Simulation summary

We ran MACE-MPA-0 (machine-learned potential) on sillimanite (Al$_2$SiO$_5$) and found that its volume is 10.7 Å³/atom. As measured, it has a volume of 10.37 Å³/atom (diffraction).